- tetragonal ordered In0.25Ga0.75P (P-4m2): GFN1-xTB (tight binding) atomic volume 23.1 A^3/atom
- L21 MgNi2Sn: LDA atomic volume 13.6 A^3/atom [measured: volume = 14.17 Å³/atom (diffraction)]
- cubic LiNi2Si (Fm-3m): PET-OMat-S (machine-learned potential) atomic volume 10.6 A^3/atom
- anatase TiO2 (I41/amd), +1% biaxial strain in the (001) plane: GFN1-xTB (tight binding) atomic volume 10.2 A^3/atom [measured: unstrained TiO2 (I41/amd): volume = 11.17 Å³/atom (diffraction)]
- InAlN2 (P3m1): r2SCAN atomic volume 12.9 A^3/atom
- tetragonal RuO2 (P42/mnm): PET-OMAD-S (machine-learned potential) atomic volume 10.3 A^3/atom [measured: volume = 10.46 Å³/atom (diffraction)]
- rhombohedral NaInSe2 (R-3m): rSCAN atomic volume 24.0 A^3/atom [measured: volume = 23.79 Å³/atom (diffraction)]
- cubic K2Te (Fm-3m): PBE atomic volume 46.4 A^3/atom [measured: volume = 46.50 Å³/atom (diffraction)]
- tetragonal Ga3P2As (I-4m2): GFN1-xTB (tight binding) atomic volume 22.9 A^3/atom
- rhombohedral V2MoB6 (R-3m): PBE atomic volume 8.2 A^3/atom
- inverse perovskite La3InN: optB88-vdW atomic volume 27.6 A^3/atom [measured: volume = 26.96 Å³/atom (diffraction)]
- cubic Pt3Au (Pm-3m): PET-OMAD-S (machine-learned potential) atomic volume 15.5 A^3/atom
- tetragonal TaGa3 (I4/mmm): r2SCAN atomic volume 15.6 A^3/atom [measured: volume = 16.05 Å³/atom (diffraction)]
- KCl, P = 8 GPa: r2SCAN+D3(BJ) atomic volume 24.2 A^3/atom [measured: KCl (Fm-3m) at ambient pressure: volume = 31.15 Å³/atom (diffraction)]
- orthorhombic AgMo (Cmme): r2SCAN atomic volume 16.5 A^3/atom
- cubic K (Im-3m), under uniaxial strain of -1% in the [110] direction: PBE+D4 atomic volume 71.2 A^3/atom [measured: unstrained K (Im-3m): volume = 72.23 Å³/atom (78 K, diffraction)]
- cuprite Cu2O, under uniaxial strain of +1.5% in the [001] direction: r2SCAN atomic volume 12.9 A^3/atom [measured: unstrained Cu2O (Pn-3m): volume = 12.97 Å³/atom (diffraction)]
- tetragonal ordered ZnS0.5Se0.5 (P-4m2), (001) plane strained biaxially by +1.5%: PET-OMAD-S (machine-learned potential) atomic volume 21.0 A^3/atom
- InP, (111) plane strained biaxially by -0.75%: PBEsol+D3(BJ) atomic volume 24.4 A^3/atom [measured: unstrained InP (F-43m): volume = 25.03 Å³/atom (diffraction)]
- hexagonal ordered Hf0.75Ti0.25N (P-6m2): PBEsol atomic volume 10.9 A^3/atom
- zinc-blende BP (F-43m), +1% uniaxial strain along [111]: PBEsol atomic volume 11.6 A^3/atom [measured: unstrained BP (F-43m): volume = 11.68 Å³/atom (diffraction)]
- rock-salt MgS (Fm-3m): LAK atomic volume 17.6 A^3/atom [measured: volume = 17.61 Å³/atom (diffraction)]
- B2 CuZn: revTPSS atomic volume 12.0 A^3/atom [measured: volume = 12.77 Å³/atom (diffraction)]
- trigonal LiTiO2 (P-3m1): LDA+U atomic volume 9.0 A^3/atom
- zinc-blende ZnO, P = 15 GPa: rigid-ion Morse (force field) atomic volume 10.8 A^3/atom [measured: ZnO (P63mc) at ambient pressure: volume = 11.80 Å³/atom (diffraction)]
- rhombohedral Mg3S2 (R32): PBE atomic volume 21.2 A^3/atom
- tetragonal ordered BeTe0.5S0.5 (P-4m2): rSCAN atomic volume 18.3 A^3/atom
- monoclinic ZrO2 (P21/c): rigid-ion Morse (force field) atomic volume 11.8 A^3/atom [measured: volume = 11.72 Å³/atom (diffraction)]
- Ir: PBE atomic volume 14.4 A^3/atom [measured: volume = 14.15 Å³/atom (diffraction)]
- GeC (R-3m), -1.2% uniaxial strain along [0001]: PBEsol atomic volume 12.1 A^3/atom
- trigonal SnSi2 (P3m1): PBE atomic volume 25.3 A^3/atom
- rhombohedral K4ZnAs2 (R-3m): PBE+D3 atomic volume 36.3 A^3/atom [measured: volume = 36.67 Å³/atom (293 K, diffraction)]